Calculated properties

Q: What does HSE06 give for Mo1 Os3 in Pmmn (biaxially strained by +1.5% in the (100) plane)?
A: The mean atomic volume is 14.5 Å3/atom.

Q: What does r²SCAN give for Al1 Ga1 In2 N4 in Imm2 (biaxially strained by +2% in the (001) plane)?
A: The reciprocal of the direction-averaged inverse hole effective mass is 0.738 mₑ, the elastic strain energy is 5.711 meV per atom and the average in-plane normal stress (+ tensile, − compressive) is 3.445 GPa.

Q: What does PBEsol give for Cd2 Hg1 Se5 Zn2 in R3m?
A: The ΔH_f is -0.50 eV/atom.

Q: What does PBEsol give for Pd6 Sb1 Te2 in I4mm?
A: The density of states within about 0.2 eV of the Fermi energy is 0.580 states/eV per atom.

Task: estimate the SCAN result for Ag2 Pd1 Se1 in Cmcm.
Answer: density of states within about 0.2 eV of the Fermi energy 0.123 states/eV per atom

Task: estimate the PBEsol result for Fe3 O5 Sr2 in Cmmm (moments aligned ferromagnetically).
Answer: density of states within about 0.4 eV of the Fermi energy 0.603 states/eV per atom, spin polarization near E_F -58.98 % and highest spin magnetic moment among all atomic sites 2.824 Bohr magnetons

Task: estimate the r²SCAN result for Fe1 In3 Zr2 in P6₃/mmc (with the lattice vectors of Zr₂FeAl₃) (remark: doubtful).
Answer: highest spin magnetic moment among all atomic sites 2.434 Bohr magnetons

Task: estimate the HSE06 result for Ba1 O3 Sb1 in C2/m (under uniaxial strain of +2.25% in the [001] direction, other dimensions fixed) (remark: doubtful).
Answer: m_e* 0.27 mₑ

Q: What does PBEsol give for Sn4GeTe5 in I4 (+2% biaxial strain in the (001) plane)?
A: The elastic strain energy is 9.315 meV per atom and the average in-plane normal stress (+ tensile, − compressive) is 2.478 GPa.

Q: What does MACE-MPA-0 (machine-learned potential) give for GaAlBi2 in Ama2?
A: The ΔH_f is 0.04 eV/atom.

Q: What does r²SCAN+D3(BJ) give for C₆H₈Tl₂O₄ in P-1?
A: The mean atomic volume is 10.6 Å3/atom.

Task: estimate the PET-MAD-S 1.6 (machine-learned potential) result for As4 Be1 Hg1 Sn2 in I-4.
Answer: mean atomic volume 25.2 Å3/atom

Q: What does r²SCAN give for Sn1 U1 in Pm-3m?
A: The mean atomic volume is 26.6 Å3/atom.

Task: estimate the r²SCAN result for InAl3SbAs3 in P3m1.
Answer: mass density 4.363 g/cc, mean NN distance 2.500 Å, lattice constant a 4.166 Å, length of lattice vector c 13.73 Å and Sb-site bond length averaged over the 4 nearest neighbours 2.659 Å

Q: What does PBEsol give for Al1 In1 Se6 Zn3 in R3 (+3% (0001) biaxial strain, out-of-plane dimension fixed)?
A: The reciprocal of the direction-averaged inverse hole effective mass is 0.386 mₑ, the median optical excitation energy is 4.799 eV, the elastic strain energy is 12.18 meV per atom and the average in-plane normal stress (+ tensile, − compressive) is 2.610 GPa.

Q: What does PET-MAD-S 1.6 (machine-learned potential) give for Cd1 Pb4 S1 Se4 in I4/m?
A: The Voigt–Reuss–Hill shear modulus is 22.20 GPa, the Young's modulus (Voigt–Reuss–Hill average) is 57.87 GPa, the C11 is 91.87 GPa, the C12 is 43.13 GPa, the C13 is 16.18 GPa and the C33 is 107.7 GPa.

Q: What does PBEsol give for Co2 Hf1 Ni1 O6 in R3 (biaxially strained by +2.4% in the (0001) plane)?
A: The lattice constant a is 5.098 Å, the length of lattice vector c is 12.86 Å, the mass density is 7.765 g/cc, the mean NN distance is 1.942 Å, the smallest first-neighbour distance of cobalt is 1.917 Å and the maximum distance from Co to its first-shell neighbors is 1.981 Å.

Q: What does SevenNet-l3i5+D3(BJ) (machine-learned potential) give for Zn2In2S5 in R3m (-1.5% biaxial strain in the (11-20) plane)?
A: The mean atomic volume is 21.7 Å3/atom.
Experiment gives unstrained Zn2In2S5 (R3m) a volume of 22.00 Å³/atom (diffraction).

Task: estimate the MS1 result for Fe2 Ru1 V1 in P4/mmm (remark: doubtful).
Answer: ΔH_f -0.12 eV/atom

Task: estimate the revPBE0 result for Ag2 Ba1 O3 Se1 Si1 in Cmm2 (biaxially strained by +2% in the (100) plane).
Answer: calculated E_g^dir 2.279 eV

Task: estimate the PET-MAD-S 1.6 (machine-learned potential) result for Ag1 C2 Rb1 in P4₂/mmc.
Answer: Voigt–Reuss–Hill shear modulus 11.96 GPa, Young's modulus (Voigt–Reuss–Hill average) 31.16 GPa, C11 154.3 GPa, C12 7.20 GPa, C13 6.96 GPa and C33 12.63 GPa

Q: What does PET-MAD-S 1.6 (machine-learned potential) give for Bi1 Rh4 Zn3 in I4/mmm?
A: The C44 is 64.62 GPa, the ν_VRH is 0.328, the v_L (polycrystal) is 4.591 km s⁻¹, the aggregate shear-wave velocity V_S is 2.321 km s⁻¹ and the Θ_D (elastic) is 316.4 K.

Task: estimate the PET-MAD-S 1.6 (machine-learned potential) result for Al1 Pd3 in Pm-3m.
Answer: v_L (polycrystal) 4.953 km s⁻¹, aggregate shear-wave velocity V_S 2.517 km s⁻¹ and Θ_D (elastic) 343.9 K

Task: estimate the HSE06 result for Ag2CrO2 in P-3m1 (spins up-up-down).
Answer: total magnetic moment per atom 0.20 μ_B/atom

Q: What does DD-r²SCANH give for CaLa2TiO6 in R-3?
A: The strong-absorption onset (α = 10 μm⁻¹) is 5.821 eV, the reflectance R at λ = 589 nm is 12.01 %, the real part of the complex refractive index at 589 nm is 2.060, the imaginary refractive index (589 nm) is 0.000, the real part of the complex refractive index at 193 nm is 2.732 and the imaginary refractive index (193 nm) is 0.627.

Q: What does PBEsol+DMFT give for FePt3Pd3 in Cm (on the lattice of FeCo3Pd3)?
A: The largest screened d-shell local moment in the paramagnetic phase is 2.518 Bohr magnetons and the largest instantaneous d-shell magnetic moment is 2.768 Bohr magnetons.

Q: What does PBEsol give for Hf1 O6 Sc2 Sr1 in P4/mmm?
A: The mean atomic volume is 12.4 Å3/atom.

Q: What does HSE06+D3(BJ) give for Pt2 S5 Se1 Ti1 in Cm (uniaxial strain ε = +1.5% along [100])?
A: The calculated bandgap energy is 1.36 eV.

Task: estimate the r²SCAN result for As1 Co1 Pd1 in P4/nmm.
Answer: ΔH_f -0.30 eV/atom

Q: What does OFR2 give for Pt3 Zn4 in R-3m?
A: The mean atomic volume is 15.2 Å3/atom.

Q: What does PET-OMat-S (machine-learned potential) give for Al6 Fe1 Zn2 in P-62m (biaxially strained by -0.5% in the (0001) plane)?
A: The elastic strain energy is 0.376 meV per atom and the average in-plane normal stress (+ tensile, − compressive) is -0.796 GPa.

Q: What does r²SCAN give for AgAsSe in P21/m?
A: The ΔH_f is -0.07 eV/atom.